PBEsol predicts that GeSi2N4 (Pm) (+1.2% biaxial strain in the (001) plane) has an a-axis length of 7.850 Å, a b of 3.003 Å, a c of 7.731 Å, a D_calc of 3.901 g/cm^3, an average nearest-neighbor distance of 1.760 Å and a shortest bond length from N to its first coordination sphere of 1.723 Å.
PBE gives orthorhombic Hf3Zr4Sn (Pmm2, no. 25) (uniaxial strain ∥ [001]: +4.5%) an a-axis length of 3.180 Å, a b of 10.09 Å, a c of 5.786 Å, a D_calc of 9.117 g/cm^3, an average nearest-neighbor distance of 3.124 Å and a shortest bond length from Hf to its first coordination sphere of 3.116 Å.
PBE predicts that trigonal WMoPt3Al7 (P312, no. 149) has an a-axis length of 4.976 Å, a c of 8.549 Å, a D_calc of 9.544 g/cm^3 and an average nearest-neighbor distance of 2.692 Å.
PBEsol gives a free-standing 2D crystal of vanadium disulfide an a-axis length of 3.126 Å, an average nearest-neighbor distance of 2.331 Å, a vertical height h between the lowest and highest atoms of 2.950 Å, a shortest bond length from V to its first coordination sphere of 2.331 Å and a first-shell V bond distance (max.) of 2.331 Å.
PBE+D3(BJ) gives beta-antimony telluride (under 4 GPa) an a-axis length of 14.86 Å, a b of 4.129 Å, a c of 9.135 Å, a D_calc of 7.429 g/cm^3, an average nearest-neighbor distance of 2.893 Å and a shortest bond length from Sb to its first coordination sphere of 2.879 Å. As measured, Sb2Te3 (R-3m) at ambient pressure has a density of 6.44 g/cm³ (298 K).
PBEsol gives tetragonal CsLiSnN2 (P-4m2, no. 115) (+1% isotropic strain within the (001) plane) an a-axis length of 3.782 Å, a c of 6.731 Å, a D_calc of 4.943 g/cm^3, an average nearest-neighbor distance of 2.306 Å, a shortest bond length from Cs to its first coordination sphere of 3.068 Å and a first-shell Cs bond distance (max.) of 3.782 Å.
PBE predicts that orthorhombic ordered SnS0.5Se0.5 (Pmm2, no. 25) (-1% isotropic strain within the (001) plane) has an a-axis length of 4.151 Å, a b of 5.901 Å, a c of 4.329 Å, a D_calc of 5.456 g/cm^3, an average nearest-neighbor distance of 2.844 Å and a shortest bond length from Sn to its first coordination sphere of 2.770 Å.
PBE predicts that rhombohedral ordered In0.4Al0.6N (R-3m, no. 166) (+2.4% isotropic strain within the (0001) plane) has an a-axis length of 3.131 Å, a c of 37.70 Å, a D_calc of 5.925 g/cm^3, an average nearest-neighbor distance of 2.161 Å, a shortest bond length from N to its first coordination sphere of 2.117 Å and a first-shell N bond distance (max.) of 2.323 Å.
PBE predicts that orthorhombic TaMo (Cmmm, no. 65) has an a-axis length of 3.238 Å, a b of 4.660 Å, a c of 4.480 Å, a D_calc of 13.60 g/cm^3, an average nearest-neighbor distance of 2.764 Å and a shortest bond length from Mo to its first coordination sphere of 2.764 Å.
r2SCAN gives cubic NaLaSn2O6 (Fm-3m, no. 225) an a-axis length of 8.054 Å, a D_calc of 6.296 g/cm^3, an average nearest-neighbor distance of 2.180 Å, a shortest bond length from Sn to its first coordination sphere of 2.014 Å and a first-shell Sn bond distance (max.) of 2.014 Å.
rev-vdW-DF2 gives hexagonal Ga2NCl (P-6m2, no. 187) (under 8 GPa) an a-axis length of 3.178 Å, a c of 15.23 Å, a D_calc of 4.710 g/cm^3, an average nearest-neighbor distance of 2.199 Å, a shortest bond length from Cl to its first coordination sphere of 2.560 Å and a first-shell Cl bond distance (max.) of 2.560 Å.
r2SCAN predicts that orthorhombic copper germanium selenide (+0.5% isotropic strain within the (001) plane) has an a-axis length of 4.006 Å, a b of 11.79 Å, a c of 5.505 Å, a D_calc of 5.579 g/cm^3, an average nearest-neighbor distance of 2.389 Å and a shortest bond length from Se to its first coordination sphere of 2.378 Å. When Cu2GeSe3 (Imm2) is measured, a = 5.589, c = 5.485 Å (298 K, on the paper's own axes). When unstrained Cu2GeSe3 (Imm2) is measured, the density is 5.57 g/cm³.
PBE+U gives monoclinic CaCrF5 (C2/c, no. 15) an a-axis length of 9.082 Å, a b of 6.566 Å, a c of 7.675 Å and a lattice parameter β (conventional cell) of 115.0 °. Measurements on it find a = 9.005, b = 6.472, c = 7.533 Å (crystal structure refinement, on the paper's own axes).
PBE predicts that Zr5CoSb9 (P4/n) has an a-axis length of 8.905 Å and a c of 8.784 Å.
PBEsol predicts that Pb7SnS4Se4 (Cmmm) (-1% biaxial strain in the (100) plane) has an a-axis length of 8.519 Å, a b of 16.72 Å, a c of 5.950 Å, a D_calc of 7.888 g/cm^3, an average nearest-neighbor distance of 2.961 Å and a shortest bond length from Pb to its first coordination sphere of 2.975 Å.
PBEsol gives orthorhombic ordered NiGe0.5Si0.5 (Pmm2, no. 25) an a-axis length of 3.072 Å, a b of 3.309 Å, a c of 14.24 Å, a D_calc of 7.504 g/cm^3, an average nearest-neighbor distance of 2.324 Å and a shortest bond length from Ge to its first coordination sphere of 2.371 Å.